Co₆Ge₆Ti (No. 191), (10-11) slab, 11.4 Å thick layer by r2SCAN meta-GGA => density of states within about 0.2 eV of the Fermi energy 0.650 states/eV per atom
Bi₄S₅Sb₄Se₆Te (No. 6) by PBE+D3(BJ) => me* 0.25 m_0
SnGe2O6 (C2) by DFT (PBEsol) => E_f -1.55 eV atom⁻¹
Al₃InMg₃O₁₂Sc₂ (No. 8) by SevenNet-0 (machine-learned potential) => transverse sound velocity vt of the polycrystalline aggregate 4.072 km s⁻¹, Debye temperature from elastic constants 605.8 K
NNi₃ (No. 182), (11-20) slab, 9.2 Å thick layer by DFT (PBEsol) (remark: doubtful: it includes the strain energy of another functional's geometry) => surface energy per unit area 2.38 J/m²
Ca₇Sr (No. 187) by DFT (PBEsol) (remark: doubtful) => density of states within about 0.4 eV of the Fermi energy 1.313 states/eV per atom
CdCl2-type NiI2 (R-3m), sheet, 2 layers by DFT (PBEsol) (remark: not the ground state) => EA 5.03 eV
3R-MoS₂ by GW (G₀W₀@LDA) => computed band-gap energy 1.17 eV
Bi₂SbTe₃ (No. 156), neutral antisite Te on the Sb sublattice (3-fold site), 36-atom simulation cell by PBE+D3(BJ) => average outward breathing displacement of the defect's nearest neighbours 0.119 Å, maximum host-atom displacement 0.125 Å
O₆RuSr₂Ti (No. 87), F on the O site (6-fold site), 16.7% F doping by LAK (remark: doubtful) => density of states within about 0.4 eV of the Fermi energy 0.129 states/eV per atom, spin polarisation of the electronic states near the Fermi level -88.73 %
Ge2STe (Pm), Sb substituting for Te, 25% Sb by DFT (PBE) => computed energy gap between occupied and unoccupied states 0.000 eV
K₂NbO₆Ta (No. 160), Hf on the Nb site, substitution level 1/4 by DFT (PBEsol) (remark: doubtful: it includes the strain energy of another functional's geometry) => energy of substitution -0.18 eV
In2NP (P3m1), (11-20) surface, 5.8 Å film by PBE+D3 => IP 5.26 eV
O₆Pb₂TiZr (No. 38), (010) slab, 16.1 Å thick layer by DFT (PBE) => IP 5.31 eV
C14 Al₂Zr (No. 194) by PET-OMAD-S (machine-learned potential) => volume 17.3 Å³ per atom
AlMg (No. 166), (10-10) slab, 14.0 Å thick layer by SevenNet-0 (machine-learned potential) => surface energy per unit area 0.54 J/m²
Ge₄Se₃Te, atomically thin sheet by r2SCAN meta-GGA (remark: doubtful: it relaxed to a cell whose proportions differ from the given one's by over 8%) => EA 3.24 eV
F₄MgZn (No. 65), neutral missing F atom (next to 2 Mg and 1 Zn), 24-atom supercell at -2% (001) epitaxial strain, {001} in tetragonal indexing by HSE06@PBE => computed widest DOS gap near the Fermi level EF 4.535 eV, computed energy gap between occupied and unoccupied states 1.138 eV, largest local spin magnetic moment μ_spin 0.282 μ_B
Co₂FeNi (No. 25) by DFT (PBEsol) => magnetic moment per atom 1.55 μ_B/atom
pyrite-type CdS₂, (001) slab, 12.6 Å thick layer by HSE06@PBE (remark: doubtful: the k-points may have missed a band edge, or a crossing of bands) => computed band-gap energy 2.25 eV
NZr (No. 71) by PET-OMat-S (machine-learned potential) => volume 12.1 Å³ per atom [experiment: NZr (Fm-3m): volume 11.99 Å³/atom (diffraction)]
NaCl-type LuS by DFT (PBEsol) => density of states within about 0.2 eV of the Fermi energy 0.404 states/eV per atom, average Fermi velocity 9.553 10⁵ m/s
Ti₂Zr (No. 191) by PET-OMat-S (machine-learned potential) => volume 19.4 Å³ per atom
Br₆Ge₂Mg (No. 164), neutral missing Br atom (site 2 of 3), 36-atom simulation cell by DFT (PBE) (remark: doubtful: the moment doesn't fit the electron count, so bands are partly filled on this k-mesh) => total spin magnetic moment of the cell 0.887 μ_B, largest local spin magnetic moment μ_spin 0.121 μ_B
Ti3W3Al2C4 (P-3m1), Hf substituting for W (3-fold site), 16.7% Hf by DFT (PBE) => lattice parameter a 3.076 Å, c-axis lattice parameter 18.76 Å, average nearest-neighbor distance at the 3-coordinate dopant site 2.223 Å, ΔV/V (per-atom volumes) 1.553 %
La₃Pb₇ (No. 65), (100) slab, 7.1 Å thick layer by DFT (PBEsol) => mean nearest-neighbour distance 3.315 Å, film thickness (nucleus to nucleus) 5.013 Å, shortest nearest-neighbor distance 3.118 Å
HfN₂Ti₃ (No. 31), C on the N site (next to 2 Hf and 4 Ti), 25% C doping by r2SCAN meta-GGA => density of states within about 0.4 eV of the Fermi energy 0.493 states/eV per atom
2H graphite (C), atomically thin sheet, number of layers: 2 by rev-vdW-DF2 (remark: doubtful) => WF 4.45 eV [experiment: C (graphene monolayer, P63/mmc): work function 4.4 eV (monolayer, UPS)]
MgO₂Zn (No. 123), (110) slab, 4.3 Å thick layer by DFT (PBE) => IP 4.65 eV
HfS₂SnTe₂ (No. 6), atomically thin sheet, number of layers: 2 by PBE+D3(BJ) (remark: doubtful) => WF 5.37 eV
vacancy-ordered double perovskite Cs2TeCl6 (Fm-3m) by r2SCAN meta-GGA => me* 0.63 m_0
Ga₂In₂SSe₃ (No. 156), neutral In interstitial, 32-atom simulation cell, -0.5% equibiaxial strain parallel to (0001) by PBE+D3(BJ) => maximum host-atom displacement 0.415 Å